{"formula": "Rh3Pr2Ge", "sg": "R-3m", "xc": "r2SCAN+rVV10", "remark": "4f moments left out", "magnetization M [μ_B/atom]": 0.00}
{"formula": "Al5Pt4Si3", "sg": "P-43m", "xc": "DFT (PBEsol)", "cell volume per atom [Å³ per atom]": 16.4}
{"formula": "Sr2SiSe3S", "sg": "P2_1", "xc": "r2SCAN+rVV10", "cell volume per atom [Å³ per atom]": 26.5}
{"formula": "zinc-blende BeSe", "sg": "F-43m", "xc": "DD-RSH-CAM with spin-orbit coupling", "theoretical VBM–CBM gap [eV]": 3.81, "observed": "band gap 4.3 eV (adamantine, 300 K)"}
{"formula": "ZrCa3N4", "sg": "I4/mmm", "xc": "r2SCAN+rVV10", "density ρ [g/cc]": 3.94, "E_hull (compound itself excluded from the hull) [meV atom⁻¹]": 242, "E_coh per atom [eV atom⁻¹]": 5.11, "density of states at the Fermi level [per eV per atom]": 0.43}
{"formula": "Ge23Si4", "sg": "Fd-3m", "case": "gap: HSE06, wavelength: 589, thickness: 500", "xc": "r2SCAN+rVV10 with independent particles and HSE06's gap, where absorption reaches 1 per μm", "remark": "by direct transitions alone, 0.27 eV above the indirect gap", "photon energy at which the absorption coefficient reaches 1 μm⁻¹ [eV]": 1.29}
{"formula": "Ca3B2N4", "sg": "Cmce", "xc": "r2SCAN meta-GGA", "remark": "without LO-TO splitting", "highest-frequency Γ mode without LO–TO splitting [1/cm]": 1815}
{"formula": "antiperovskite InTi3N", "xc": "r2SCAN meta-GGA", "largest site-resolved magnetic moment [μ_B]": 0.38, "spontaneous magnetization [T]": 0.00, "abs((N_↑ − N_↓)/(N_↑ + N_↓)) at E_F [%]": 0.0, "min(E_non-FM) − E_FM [meV per magnetic atom]": -14.4}
{"formula": "Lu2CI2", "sg": "R-3m", "xc": "r2SCAN+D4", "DOS effective mass of electrons m_de [m0]": 1.96, "smallest splitting between the lowest and next conduction bands near the conduction band minimum [eV]": 2.90, "minimum directional electron effective mass [m0]": 0.33, "electron effective mass in the heaviest direction [m0]": 5.91, "energy separation to the next conduction band at the CBM [eV]": 3.49, "hole DOS mass [m0]": 1.39}
{"formula": "matlockite-type BaIF", "sg": "P4/nmm", "xc": "GW (G0W0@r2SCAN)", "theoretical VBM–CBM gap [eV]": 6.45}
{"formula": "TlHgNa4Sb", "sg": "R3m", "xc": "linear response in PBEsol", "electron-phonon interaction constant λ": 0.63}
{"formula": "K2GeP2", "sg": "Ibam", "xc": "r2SCAN+rVV10", "density ρ [g/cc]": 2.54, "E_hull (compound itself excluded from the hull) [meV atom⁻¹]": -27, "E_coh per atom [eV atom⁻¹]": 3.09}
{"formula": "CsCl-type IrYb", "xc": "r2SCAN meta-GGA", "cell volume per atom [Å³ per atom]": 18.9, "observed": "volume 18.73 Å³/atom (diffraction)"}
{"formula": "MoLi2O4", "sg": "I-4", "xc": "HSE06 hybrid DFT", "theoretical VBM–CBM gap [eV]": 5.81}
{"formula": "TcSb", "sg": "P6_3/mmc", "xc": "r2SCAN, fully quasi-harmonic", "direction-averaged CLTE at 300 K (full QHA with r2SCAN) [×10⁻⁶ K⁻¹]": 8.1}
{"formula": "2H-NbLiS2", "xc": "r2SCAN+D4", "ΔE_f [eV atom⁻¹]": -1.53}
{"formula": "BiInSe2S", "sg": "R3m", "xc": "r2SCAN+rVV10", "density ρ [g/cc]": 6.49, "E_hull (compound itself excluded from the hull) [meV atom⁻¹]": 48, "E_coh per atom [eV atom⁻¹]": 3.28}
{"formula": "Ti6Na2O13", "sg": "C2/m", "xc": "HSE06 hybrid DFT", "ΔE_f [eV atom⁻¹]": -3.04, "observed": "formation enthalpy -6320 kJ/mol (powder, 298.15 K, hydrofluoric acid solution calorimetry)"}
{"formula": "CuAgI2", "sg": "P-4m2", "xc": "HSE06 hybrid DFT", "cell volume per atom [Å³ per atom]": 32.1}
{"formula": "SnO", "sg": "Cmce", "xc": "r2SCAN+rVV10, averaged at 300 K", "direction-averaged hole mass [m0]": 0.80}
{"formula": "Ta2WSi6", "sg": "C222", "xc": "rev-vdW-DF2", "density ρ [g/cc]": 9.26, "E_hull (compound itself excluded from the hull) [meV atom⁻¹]": 24, "density of states at the Fermi level [per eV per atom]": 0.28}
{"formula": "CoTaB2", "sg": "Pnma", "xc": "r2SCAN meta-GGA", "ΔE_f [eV atom⁻¹]": -0.61}
{"formula": "MnMgBr5", "sg": "P1", "xc": "HSE06 hybrid DFT", "theoretical smallest direct band-gap energy E_g,dir [eV]": 1.33}
{"formula": "MgP2O6", "sg": "C2/c", "case": "temperature: 300", "xc": "r2SCAN meta-GGA", "r2SCAN-BTE phonon thermal conductivity at 300 K, maximised over all directions [W/mK]": 12.16, "directionally averaged lattice thermal conductivity κ_l at 300 K for a monoisotopic composition (Peierls–Boltzmann equation, r2SCAN) [W/mK]": 7.46, "4ph scattering rate Γ_4ph normalised by the total rate for heat-carrying modes at 300 K (BTE with r2SCAN force constants) [%]": 18, "r2SCAN BTE mean free path Λ_50 at 50% thermal conductivity accumulation at 300 K [nm]": 14.1}
{"formula": "Al4AuPd", "sg": "R-3m", "xc": "r2SCAN meta-GGA", "ΔE_f [eV atom⁻¹]": -0.56}
{"formula": "TiBeO3", "sg": "Pmc2_1", "xc": "r2SCAN meta-GGA", "remark": "without LO-TO splitting", "highest-frequency Γ mode without LO–TO splitting [1/cm]": 967}
{"formula": "HgLiKS2", "sg": "I-4m2", "xc": "r2SCAN+rVV10", "cell volume per atom [Å³ per atom]": 22.7}
{"formula": "antiperovskite PtMn3N", "xc": "r2SCAN meta-GGA", "density ρ [g/cc]": 9.77, "E_hull (compound itself excluded from the hull) [meV atom⁻¹]": -47, "E_coh per atom [eV atom⁻¹]": 4.69, "density of states at the Fermi level [per eV per atom]": 0.35}
{"formula": "GeSiAs2Se2", "sg": "Pnna", "xc": "HSE06 hybrid DFT", "theoretical smallest direct band-gap energy E_g,dir [eV]": 2.40}
{"formula": "ErMgIn", "sg": "P-62m", "xc": "r2SCAN meta-GGA", "density ρ [g/cc]": 6.87, "E_hull (compound itself excluded from the hull) [meV atom⁻¹]": -86, "density of states at the Fermi level [per eV per atom]": 0.13}
{"formula": "Ag5Ba", "sg": "P6/mmm", "xc": "r2SCAN, from the optical spectrum", "plasma frequency of the Drude term [eV]": 5.17}
{"formula": "NbP2", "sg": "C2/m", "xc": "a learned potential, at 300 K with vibrations, on a structure that the potential relaxed and DFT didn't", "volume at 300 K from a machine-learned potential including vibrational effects [Å³ per atom]": 15.85}